First-principles data

[LAK] ilmenite iron titanium trioxide (#148): V/N = 10.5 Å³/atom [expt.: volume 10.53 Å³/atom (diffraction)]
[optB88-vdW] Sr2CaWO6 (P21/c): V/N = 14.0 Å³/atom [expt.: volume 13.84 Å³/atom (293 K, diffraction)]